MgSe2Zn (#160) by r2SCAN → mean atomic volume 24.5 A^3/atom
Ag2Ga2GeO6 (C2/m), at 3 GPa by OFR2 → mean atomic volume 12.3 A^3/atom
TaIr (P4/mmm), +1% uniaxial strain along [100] by mBEEF → mean atomic volume 15.4 A^3/atom [measured: unstrained TaIr (Pmma): volume = 15.47 Å³/atom (diffraction)]
InMoO4 (#65) by r2SCAN+rVV10 → net magnetic moment μ 0.17 μB per atom
Ba3GeSn2O9 (P-3m1) by r2SCAN (remark: without LO-TO splitting) → highest phonon wavenumber at q = 0 (without LO–TO splitting) 751 cm⁻¹
Ag2HfZr (#99) by HSE06 → mean density of states in a window of roughly ±0.2 eV centred on E_F 0.461 states/eV per atom, ⟨v_F⟩ 5.124 10⁵ m/s
BiMg4 (#164) by r2SCAN (remark: without LO-TO splitting) → highest phonon wavenumber at q = 0 (without LO–TO splitting) 262 cm⁻¹
BeHgZnS3 (Imm2), -0.75% biaxial strain in the (100) plane by PBEsol (remark: doubtful) → total (electronic + ionic) dielectric constant 13.2
tin dioxide (SnO2) (#31) by PBEsol (remark: doubtful; without LO-TO splitting) → highest phonon wavenumber at q = 0 (without LO–TO splitting) 703 cm⁻¹ [measured: SnO2 (rutile, P42/mnm): highest zone-centre phonon = 776 cm⁻¹ (single crystal, B2g, Raman)]
CHf2N3Zr2 (#99) by PBEsol → stiffness matrix element C33 584.0 GPa, stiffness matrix element C44 142.9 GPa, Poisson's ratio (Voigt–Reuss–Hill average) 0.231, longitudinal sound velocity v_l (polycrystalline) 6.926 km s⁻¹, transverse acoustic velocity v_T in polycrystalline form 4.095 km s⁻¹, Θ_D (elastic) 592.6 K
Al2Ga2LuTi2 (#44) by PET-OMAD-S (machine-learned potential) → bulk modulus 91 GPa
Mo3Ta4 (#139) by EAM (force field) → mean atomic volume 16.9 A^3/atom
CdGaInSe2Te2 (#5), at 4 GPa by HSE06 → calculated E_g^dir 1.906 eV
BaMgTe2 (#123) by WC → mean atomic volume 35.7 A^3/atom
CInTi2 (#194) by PBEsol → minimum optical phonon frequency ω_min at the Γ point (imaginary modes negative) 67.45 cm⁻¹
double perovskite strontium aluminum niobate, +1% biaxial strain in the (111) plane by PBEsol → E(ε) − E(0) 2.518 meV/atom, direction-averaged in-plane stress σ_ip (positive for tension) 3.700 GPa
F6LiRu (#149), +1% biaxial strain in the (11-20) plane by HSE06 → maximum spin magnetic moment on a single atom 1.893 μB, E(ε) − E(0) 0.454 meV/atom, direction-averaged in-plane stress σ_ip (positive for tension) 0.572 GPa
Sr2Al3Ga5S14 (P1) by HSE06 → mean atomic volume 24.6 A^3/atom
Au4H4S3Se (#8), -1.6% biaxial strain in the (100) plane by ωB97X → calculated E_g^dir 6.336 eV
TiSnS4 (I-4) by PET-OMat-S (machine-learned potential) → mean atomic volume 28.8 A^3/atom
BiCd2O6Sb (#148) by HISS → mean atomic volume 13.4 A^3/atom
2H-gallium(II) sulfide, started as P63/mmc by r2SCAN+D3(BJ) (remark: without LO-TO splitting) → highest phonon wavenumber at q = 0 (without LO–TO splitting) 370 cm⁻¹ [measured: highest zone-centre phonon = 360.6 cm⁻¹ (β, single crystal, 298 K, A1g, highest Raman-active mode, Raman scattering)]
aluminum vanadate (AlVO4) (#12) by HSE06 → mean atomic volume 10.9 A^3/atom
BiAlTe3 (P21/m) by PBEsol → formation enthalpy -0.21 eV per atom
AuBaCuF6 (#5) by r2SCAN-L (remark: doubtful: the run may have ended in a false, metastable or unconverged electronic or spin state) → maximum spin magnetic moment on a single atom 0.000 μB
barium hexafluorostannate (BaSnF6) (#225), +0.8% biaxial strain in the (001) plane by HSE06 → calculated E_g^dir 8.095 eV, E(ε) − E(0) 1.033 meV/atom, direction-averaged in-plane stress σ_ip (positive for tension) 0.847 GPa
α-cadmium diphosphide by PET-OMat-S (machine-learned potential) (remark: without LO-TO splitting) → highest phonon wavenumber at q = 0 (without LO–TO splitting) 449 cm⁻¹ [measured: CdP2 (P43212): highest zone-centre phonon = 465.7 cm⁻¹ (single crystal, infrared reflectance)]
Au3P2 (#115) by PBEsol → mean atomic volume 17.7 A^3/atom
Hg2STe6Zn5 (#160) by PET-OMat-S (machine-learned potential) → mean atomic volume 30.2 A^3/atom
F6NiPd (#148), +1.5% shear strain between [0001] and [11-20] by r2SCAN+rVV10 → net magnetic moment μ 0.25 μB per atom [measured: unstrained F6NiPd (LiSbF6 type, R-3): saturation moment per atom = 0.177 μB (4.2 K, magnetization vs 1/H)]
Ag2CdS4Ti (#82) by HSE06 → calculated E_g^dir 2.530 eV
NiAuSn (I4/mmm), +1.5% uniaxial strain along [100], other dimensions held by HSE06 → mean density of states in a window of roughly ±0.2 eV centred on E_F 0.453 states/eV per atom, E(ε) − E(0) 1.724 meV/atom, uniaxial stress (tension positive) 2.217 GPa